Formula; Space group; measured; Theory; Result
copper gallium sulfide (CuGaS2); Cm, no. 8; "CuGaS2 (gallite, I-42d): density = 4.37 g/cm³ (X-ray density); CuGaS2 (I-42d): band gap = 2.35 eV (powder, 295 K, diffuse reflectance)"; HSE06 hybrid DFT; "theoretical E_g (direct) 1.60 eV; calculated density 4.31 g cm⁻³; energy above the lowest-energy combination of other phases 29 meV per atom"
Li4CdSb2; R3m; -; HSE06 hybrid DFT; theoretical E_g (direct) 1.04 eV
NaScTi2O6; R3, no. 146; -; HSE06 hybrid DFT; "theoretical E_g (direct) 5.03 eV; calculated density 3.97 g cm⁻³; energy above the lowest-energy combination of other phases 28 meV per atom"
Ge2Sb2Te5; Cm; Ge2Sb2Te5 (alloy, P-3m1): optical gap = 0.5 eV (optical absorption edge); r2SCAN+D4; theoretical E_g (direct) 0.60 eV
lanthanum dioxymonocyanamide (La2O2(CN2)); Cmce, no. 64; -; HSE06 hybrid DFT; theoretical E_g (direct) 4.94 eV
cesium zirconate (Cs2ZrO3); Cmcm, no. 63; density = 5.2 g/cm³ (orthorhombic, theoretical (X-ray) density); HSE06 hybrid DFT; "theoretical E_g (direct) 5.41 eV; calculated density 5.13 g cm⁻³; energy above the lowest-energy combination of other phases -57 meV per atom"
molybdenum sulfide selenide (MoSeS); P-3m1, no. 164; -; HSE06+D3; "theoretical E_g (direct) 2.15 eV; calculated density 6.47 g cm⁻³; energy above the lowest-energy combination of other phases 10 meV per atom"
PTeBr9; Ima2, no. 46; -; HSE06 hybrid DFT; theoretical E_g (direct) 2.20 eV
1T-germanium diiodide; -; band gap = 2.59 eV (optical measurement); HSE06 hybrid DFT; theoretical E_g (direct) 2.61 eV
LiBa2Cd2As3; P63/mmc; -; HSE06 hybrid DFT; theoretical E_g (direct) 1.04 eV
Ge2SbTe3Cl; R3m, no. 160; -; HSE06 hybrid DFT; theoretical E_g (direct) 1.05 eV
K3WO3(PO4); P3m1, no. 156; -; HSE06 hybrid DFT; theoretical E_g (direct) 5.00 eV